DFT results

Q: What does r2SCAN+rVV10 give for TlGa$_{5}$O$_{8}$F$_{2}$ (001) (C2/m, monoclinic)?
A: The semilocal ionisation energy is 10.09 eV and the semilocal electron affinity is 8.57 eV.

Q: What does band alignment in G0W0 (on r2SCAN's bands) give for Li$_{4}$Zn$_{2}$InSbS$_{8}$ (021) (C2, monoclinic) (remark: from the mean of two faces 1.7 eV apart; about 0.6 eV less on a face of like energy)?
A: The ionisation energy by G0W0 at the most stable face is 7.48 eV and the electron affinity by G0W0 is 4.55 eV.

Task: estimate the r²SCAN result for GdPaO$_{4}$ (P4/mmm, tetragonal).
Answer: Young's modulus 230 GPa

Task: estimate the a hydrogen-like model (on r2SCAN+rVV10's band mass) result for a H interstitial (H$_{i}$) in BeCN$_{2}$ (Cmc2$_{1}$, orthorhombic) (remark: a hydrogen-like estimate).
Answer: defect's donor level, below the conduction-band bottom 0.13 eV and defect's deepest level, from the nearer band edge 0.13 eV

Q: What does r2SCAN+rVV10 give for Bi$_{31}$MoAs$_{16}$S$_{32}$ (Pm, monoclinic)?
A: The net magnetic moment is 0.00 μB per atom.

Q: What does GGA-PBEsol give for a neutral missing Ca atom (v$_{Ca}$) in CaRh$_{3}$Ga$_{2}$ (P6/mmm, hexagonal) (Ca-rich)?
A: The formation energy is 4.22 eV.

Q: What does r²SCAN give for Y$_{3}$AsS$_{3}$ (110) (I4$_{1}$32, cubic)?
A: The surface energy is 0.79 J/m².

Q: What does r²SCAN give for stannite Cu$_{2}$ZnSiTe$_{4}$ (102)?
A: The surface energy is 0.40 J/m².

Task: estimate the r2SCAN+D4 result for Ta2CN2H2 (R-3m).
Answer: bulk modulus 102 GPa

Q: What does r2SCAN+rVV10 give for PbSc$_{2}$S$_{4}$ (Fd-3m, cubic)?
A: The volume is 24.5 Å³ per atom.
When PbSc2S4 (Pnma) is measured, the volume is 21.40 Å³/atom (diffraction).

Q: What does r²SCAN give for CrTi2O6 (I41/amd)?
A: The shear modulus is 56 GPa and the Young's modulus is 155 GPa.

Q: What does r²SCAN give for Nb$_{2}$AuB (Cmcm, orthorhombic)?
A: The formation energy is -0.43 eV per atom.

Task: estimate the r²SCAN result for Li6InN3 (P63/m).
Answer: formation energy -0.23 eV per atom

Q: What does r2SCAN+rVV10 give for Ba3VSe5 (Pnma)?
A: The volume is 30.6 Å³ per atom.

Q: What does r²SCAN give for Pt$_{6}$SnBi (I4/mmm, tetragonal)?
A: The density is 16.63 g/cm³, the energy above competing phases is 28 meV/atom, the cohesive energy is 5.19 eV/atom and the states at Fermi level is 0.79 per eV per atom.

Task: estimate the r²SCAN result for CaMgSi (P63/mmc).
Answer: formation energy -0.41 eV per atom